DFT results

monoclinic W₃Pt₂Si₄ (C2/m, monoclinic) by DFT-LDA → density of states within about 0.2 eV of the Fermi level 0.508 states/eV per atom
hexagonal ordered Ba₀.₅Sr₀.₅VO₃ (P6̄m2, hexagonal), ferromagnetic order by r2SCAN meta-GGA (remark: doubtful) → density of states within about 0.2 eV of the Fermi level 0.261 states/eV per atom, spin polarisation near the Fermi level 54.86 %
orthorhombic ScFeRh (Imma, orthorhombic) by PW91 → density of states within about 0.2 eV of the Fermi level 0.794 states/eV per atom, spin polarisation near the Fermi level -0.31 %, largest spin moment on one atom 2.376 μB
MoReS₃Se, free-standing 2D crystal by DFT (PBE) → density of states within about 0.2 eV of the Fermi level 0.547 states/eV per atom
CaCoNiP2 (I-4m2), on the lattice of CaCoNiAs2 by r2SCAN meta-GGA → density of states within about 0.2 eV of the Fermi level 0.780 states/eV per atom
monoclinic InAuAlAs₃ (Cm, monoclinic) by r2SCAN meta-GGA → density of states within about 0.2 eV of the Fermi level 0.443 states/eV per atom
Se (C2/m), at 6 GPa by DFT-LDA (remark: doubtful) → density of states within about 0.2 eV of the Fermi level 0.220 states/eV per atom
tetragonal ordered Ga₀.₅In₀.₅N (P4/mmm, tetragonal), under 3 GPa pressure by DFT-LDA (remark: doubtful) → density of states within about 0.2 eV of the Fermi level 0.099 states/eV per atom
trigonal CdSiPCl (P3m1, trigonal) by DFT-LDA (remark: doubtful) → density of states within about 0.2 eV of the Fermi level 0.196 states/eV per atom
tetragonal Sr₂TiRuO₆ (P4/mmm, tetragonal) by RPBE → density of states within about 0.2 eV of the Fermi level 0.385 states/eV per atom
NiFe (P-6m2) by DFT (PBE) → density of states within about 0.2 eV of the Fermi level 0.845 states/eV per atom, mean Fermi velocity 3.372 10⁵ m/s, spin polarisation near the Fermi level -58.77 %, largest spin moment on one atom 2.567 μB; vs experimental value: Fe0.5Ni0.5 (alloy, Fm-3m): ordered moment 2.54 μB (single crystal, for Fe, 300 K, disordered, neutron scattering)
cubic SrTl (Pm3̄m, cubic), under biaxial strain of +2.4% in the (001) plane by DFT (PBE) → density of states within about 0.2 eV of the Fermi level 0.579 states/eV per atom, mean Fermi velocity 7.661 10⁵ m/s, mean in-plane stress, positive in tension 1.132 GPa
rhombohedral RhPt (R3̄m, rhombohedral), under biaxial strain of -1.6% in the (0001) plane by DFT-LDA → density of states within about 0.2 eV of the Fermi level 1.649 states/eV per atom, mean Fermi velocity 4.408 10⁵ m/s
monoclinic ordered In₀.₂₅Al₀.₇₅As (P2/m, monoclinic), under 7.5 GPa pressure by rev-vdW-DF2 → density of states within about 0.2 eV of the Fermi level 0.271 states/eV per atom
VO2 (P-3m1) by PBE+D3(BJ) → density of states within about 0.2 eV of the Fermi level 0.556 states/eV per atom, mean Fermi velocity 1.367 10⁵ m/s, spin polarisation near the Fermi level 99.93 %, largest spin moment on one atom 0.957 μB
AlSbP2Cl2 (P2/m) by DFT-LDA → density of states within about 0.2 eV of the Fermi level 0.244 states/eV per atom
B2 IrAl by LDA+SOC (remark: doubtful) → density of states within about 0.2 eV of the Fermi level 0.240 states/eV per atom
hexagonal cobalt monoselenide (P6₃/mmc, hexagonal), uniaxially strained by +1% along [0001] by PBE+rVV10L → density of states within about 0.2 eV of the Fermi level 0.927 states/eV per atom
cubic cobalt metal (Fm3̄m, cubic) by LDA (VWN) → density of states within about 0.2 eV of the Fermi level 1.178 states/eV per atom, mean Fermi velocity 3.658 10⁵ m/s, spin polarisation near the Fermi level -69.77 %, largest spin moment on one atom 1.594 μB; vs experimental value: Co (cubic close-packed (fcc), nanocrystalline, Fm-3m): ordered moment 1.8 μB (film, 21.6 nm, for Co, 300 K, SQUID magnetometry)
trigonal HfNb₂N₃ (P3̄m1, trigonal) by optB88-vdW → density of states within about 0.2 eV of the Fermi level 0.423 states/eV per atom
orthorhombic ordered HgS₀.₅Se₀.₂₅Te₀.₂₅ (Pmmm, orthorhombic) by r2SCAN meta-GGA → density of states within about 0.2 eV of the Fermi level 0.419 states/eV per atom
tetragonal MnFe₄Pt₂Ni₃ (P4mm, tetragonal) by r2SCAN meta-GGA → density of states within about 0.2 eV of the Fermi level 0.690 states/eV per atom, spin polarisation near the Fermi level -56.90 %, largest spin moment on one atom 3.772 μB
cubic barium metal (Im3̄m, cubic) by DFT (PBE) → density of states within about 0.2 eV of the Fermi level 1.282 states/eV per atom, mean Fermi velocity 3.441 10⁵ m/s, shear modulus (Hill average) 5.76 GPa, Young's modulus (Hill average) 14.19 GPa, elastic constant C11 11.94 GPa, elastic constant C12 7.28 GPa; vs experimental value: shear modulus 4.86 GPa (bcc, 298 K, annealed), Young's modulus 12.7 GPa (bcc), C11 12.6 GPa (single crystal), C12 8 GPa (single crystal)
rhombohedral Hf₂TiNbN₄ (R3m, rhombohedral), under biaxial strain of -1% in the (0001) plane by DFT (PBEsol) → density of states within about 0.2 eV of the Fermi level 0.350 states/eV per atom, mean in-plane stress, positive in tension -5.000 GPa